DFT results

| Compound | Space group | System | Functional | Remark | Result | experiment |
|---|---|---|---|---|---|---|
| chalcopyrite silver gallium diselenide | I$\bar{4}$2d, tetragonal | applied [110]–[001] shear of +1.5% | LDA | doubtful: the gap is so narrow that the bands may be inverted | harmonic mean of the directional hole effective masses 0.093 mₑ | - |
| IrPt$_{4}$ | Immm, orthorhombic | - | GGA-PBEsol | - | formation energy per atom 0.0 eV atom⁻¹ | - |
| C6H4Br2O2Se | Pc | - | HSE06+D3(BJ) | - | V/N 14 Å^3/atom | volume = 13.96 Å³/atom (120 K, diffraction) |
| FeN$_{3}$O$_{3}$Br | P6$_{3}$mc, hexagonal | pressurized to 3 GPa | DD-r²SCANH | - | calculated electronic band gap 3.5 eV | - |